Within r2SCAN+U, orthorhombic MnNa₂F₄ [Pbam, orthorhombic] is found to have a ΔH_f of -3.0 eV atom⁻¹. cubic Re₂Hf [Fd3̄m, cubic] was studied in DFT (PBE), where its net spin moment equals 0.0 μ_B/atom. triclinic Ge₂HS₄Cl [P1, triclinic] was studied in hybrid DFT (HSE06), where its calculated minimum direct band gap equals 3.80 eV. Within DFT (r2SCAN), tetragonal FeMn₆Ge₂ [P4₂/mnm, tetragonal] is found to have a net spin moment of 0.0 μ_B/atom. Within hybrid DFT (HSE06), MgZnS2 [I-42d] is found to have a ΔH_f of -1.3 eV atom⁻¹. Within DFT (r2SCAN), monoclinic Lu₂NaNF₄ [C2/c, monoclinic] is found to have a net spin moment of 0.0 μ_B/atom. KScF4 [Cmcm] was studied in DFT (r2SCAN), where its ρ_calc equals 2.63 g/cm^3, its formation energy ΔE_cp relative to the most competing phases equals 4 meV/atom and its atomization energy per atom equals 5.29 eV atom⁻¹. hexagonal ordered ZrI₀.₅Br₁.₅ [P6̄m2, hexagonal] was studied in hybrid DFT (HSE06), where its calculated minimum direct band gap equals 1.59 eV. Within r2SCAN+rVV10, TlLaTe2 [Fm-3m] is found to have a ρ_calc of 7.92 g/cm^3 and an atomization energy per atom of 4.09 eV atom⁻¹. cubic Cs₂GeI₆ [Fm3̄m, cubic] was studied in DFT (r2SCAN), where its net spin moment equals 0.0 μ_B/atom. hexagonal NiV₃Zr₂ [P6₃/mmc, hexagonal] was studied in DFT (r2SCAN), where its ρ_calc equals 6.88 g/cm^3, its formation energy ΔE_cp relative to the most competing phases equals 29 meV/atom, its atomization energy per atom equals 5.13 eV atom⁻¹ and its DOS at E_F equals 0.85 per eV per atom. orthorhombic lithium metagermanate [Cmc2₁, orthorhombic] was studied in r2SCAN0, where its ΔH_f equals -2.2 eV atom⁻¹. tetragonal Ru₄FeTiSc₂ [I4₁/amd, tetragonal] was studied in DFT (r2SCAN), where its net spin moment equals 0.0 μ_B/atom. Within DFT (PBE), NiAs-type chromium antimonide [P6₃/mmc, hexagonal] is found to have a volume of 20 Å^3/atom. Experimentally, CrSb (P63/mmc) has a volume of 19.88 Å³/atom (diffraction). Within DD-RSH-CAM with spin-orbit coupling, cubic Tl₃CsCl₄ [Im3̄m, cubic] is found to have a calculated band gap E_g of 3.3 eV. Within r2SCAN+rVV10, KPdPS4 [P42/mnm] is found to have a ΔH_f of -0.7 eV atom⁻¹.